monoclinic Ge₂SnSSe₂ in C2, No. 5, C2 chemical order, 50% hetero-pairs by PET-OMAD-S (machine-learned potential) => average volume per atom 22.6 A^3/atom
stannite-type Cu₂CdGeTe₄, (001) plane strained biaxially by +2.4% by r2SCAN meta-GGA => average volume per atom 29.2 A^3/atom
triclinic C₁₀H₇F₂N₃O in P1̄, No. 2, under an applied pressure of 2 GPa by r2SCAN+rVV10 => average volume per atom 8.8 A^3/atom; vs expt.: C10H7F2N3O (P-1) at ambient pressure: volume = 10.66 Å³/atom (294 K, diffraction)
BaRhIrSn2 in P4/nmm by r2SCAN meta-GGA => average volume per atom 23.4 A^3/atom
orthorhombic SrAg₂SiTe₄ in I222, No. 23 by B3PW91 => average volume per atom 31.7 A^3/atom
Au4Ag3CdIn in P-1, P-1 order with 100% unlike pairs by PET-OMat-S (machine-learned potential) => average volume per atom 18.6 A^3/atom
tetragonal Y₂PdMn₃Sn₄ in P4̄m2, No. 115 by r2SCAN meta-GGA => average volume per atom 22.4 A^3/atom
triclinic C₁₆H₁₁ClO in P1, No. 1 by rVV10 => average volume per atom 9.9 A^3/atom; vs expt.: volume = 10.22 Å³/atom (100 K, diffraction)
NaSr3Ta2O9 in P-3m1 by MACE-MPA-0 (machine-learned potential) => average volume per atom 14.2 A^3/atom
hexagonal MgSc₂N in P6₃/mmc, No. 194, (0001) plane strained biaxially by +1.5% by DFT (PBEsol) => average volume per atom 17.8 A^3/atom
La2PdPtGe2N2 in P-4m2, +0.8% uniaxial strain along [110] by r2SCAN meta-GGA => average volume per atom 17.7 A^3/atom
wurtzite InN in P63mc by GFN1-xTB (tight binding) => average volume per atom 17.4 A^3/atom; vs expt.: volume = 15.39 Å³/atom (diffraction)
tetragonal hafnium germanate (HfGeO₄) in I4₁/a, No. 88, (110) plane strained biaxially by -1.2% by DFT (PBEsol) => average volume per atom 10.1 A^3/atom; vs expt.: unstrained HfGeO4 (I41/a): volume = 10.34 Å³/atom (diffraction)
orthorhombic Zr₃VO in Cmcm, No. 63, non-spin-polarized by r2SCAN meta-GGA => average volume per atom 17.0 A^3/atom
orthorhombic KLaHf₂O₆ in Amm2, No. 38, relaxed from orthorhombic Amm2 by MACE-MPA-0 (machine-learned potential) => average volume per atom 14.1 A^3/atom
orthorhombic Ba₂ZnAl in Imm2, No. 44 by MACE-MPA-0 (machine-learned potential) => average volume per atom 32.9 A^3/atom
orthorhombic HfSn₃O₈ in Cmmm, No. 65, (100) plane strained biaxially by -1.5% by MACE-MPA-0+D3(BJ) (machine-learned potential) => average volume per atom 12.1 A^3/atom
AgCuZnSiS4 in I-4 by r2SCAN meta-GGA => average volume per atom 19.3 A^3/atom
Pb4SeS3 in Cmmm by DFT (PBEsol) => average volume per atom 26.4 A^3/atom
monoclinic Ru₅Pt₃ in C2/m, No. 12 by SevenNet-0 (machine-learned potential) => average volume per atom 14.7 A^3/atom
orthorhombic Ta₃NbN₄ in Imm2, No. 44, (010) plane strained biaxially by +0.5% by r2SCAN meta-GGA => average volume per atom 10.9 A^3/atom
tetragonal Zr₂PdCu in P4/mmm, No. 123, +1% [110] uniaxial strain by EAM (force field) (remark: doubtful: it relaxed to a cell whose proportions differ from the given one's by over 8%) => average volume per atom 18.1 A^3/atom
cubic TaRu₃ in Pm3̄m, No. 221 by HSE06 hybrid DFT => average volume per atom 14.3 A^3/atom
triclinic C₁₈H₁₀Cl₂O₂S₂ in P1̄, No. 2, under an applied pressure of 2 GPa by HSE06+D3 => average volume per atom 10.2 A^3/atom; vs expt.: C18H10Cl2O2S2 (P-1) at ambient pressure: volume = 11.20 Å³/atom (130 K, diffraction)